Simulation summary

| Crystal | Symmetry | System | observed | Functional | V/N [Å3/atom] |
|---|---|---|---|---|---|
| Sc4As3Se | P-6m2 | - | - | r²SCAN | 20.8 |
| BrCl3GeMgSeZn | Pm | - | - | r²SCAN | 27.2 |
| HgRa2 | R-3m | without spin polarization | - | r2SCAN+D4 | 58.8 |
| AgGa7O28Ti8 | P1 | - | - | HSE06 | 12.9 |
| InRh12Sb10Se13 | P3 | - | - | r2SCAN+rVV10 | 19.7 |
| Li12Nb4O48SeTe7Zr4 | P1 | - | - | r2SCANh | 10.8 |
| Mo3Zn | Pm-3n | - | - | r²SCAN | 15.0 |
| Ir4Mn5PdRh | P4/mmm | - | - | r²SCAN | 13.7 |
| Sb7Se17Ta4 | P3 | - | - | r2SCAN+D4 | 26.0 |
| Ta2V4O15 | P4/n | - | - | r²SCAN | 12.6 |
| Al2Fe6HfZr3 | R3m | - | - | r²SCAN | 15.2 |
| MoSeS | P-3m1 | - | - | r2SCAN+rVV10 | 19.5 |
| Hf15Os16 | Fm-3m | without spin polarization | - | r²SCAN | 17.3 |
| Sc3AsS3 | I4132 | - | - | r²SCAN | 21.4 |
| Ba2HfO4 | I4/mmm | - | - | r2SCAN+rVV10 | 16.5 |
| Ca3Se16Sn7Sr6 | Pm-3n | - | - | r2SCAN+rVV10 | 28.2 |
| Ti5Ge3 | I4/mcm | - | Ti5Ge3 (P63/mcm): volume = 16.06 Å³/atom (diffraction) | PBEsol | 15.5 |
| Ge2Ir2LiSn2 | R-3m | - | - | r²SCAN | 17.2 |
| orthorhombic Ag2CdGeSe4 | - | - | - | r2SCAN+rVV10 | 25.9 |
| AlCaHfO6Y | P-1 | - | - | r²SCAN | 11.4 |
| Ge4Ti5 | Pnma | - | - | PBEsol | 15.6 |
| LuSn2NbO6 | R3 | - | - | r²SCAN | 17.9 |
| IMn2Pd5 | P-4m2 | - | - | r²SCAN | 18.4 |
| Ba3Mg2Sn3 | Cmcm | - | - | r²SCAN | 35.0 |